formula & space group & system & observed & method & calculated electronic band gap [eV] \\
\hline
Cu3Zn2Al5 & Cm, No. 8 & -1.2% uniaxial strain along [001] & - & DFT-LDA & 0.00 \\
ordered Hf0.5Zr0.5WO4 & P2/m, No. 10 & - & - & GGA-PBEsol & 0.00 \\
Y2InGaO6 & P-6m2 & +1% biaxial strain in the (0001) plane & - & PBE0@PBE & 4.64 \\
willemite-II Si3N4 & I-43d, No. 220 & +1% biaxial strain in the (111) plane, other dimensions held & unstrained Si3N4 (Fd-3m): band gap 5.05 eV & HSE06@PBE & 5.42 \\
InGa5N6 & P3m1, No. 156 & +3% biaxial strain in the (0001) plane & - & HSE06@PBE & 1.89 \\
InSb & I-4m2, No. 119 & on the lattice of GaSb & unstrained InSb (F-43m): band gap 0.17 eV (298 K) & DFT-LDA & 0.00 \\
ordered LiTa0.5Nb0.5O3 & P4/mmm, No. 123 & - & - & HSE06@PBE & 3.51 \\
SnSe2 & P6_3mc, No. 186 & on the lattice of SnS2 & unstrained SnSe2 (P-3m1): band gap 1.03 eV & RPBE+D3 & 0.00 \\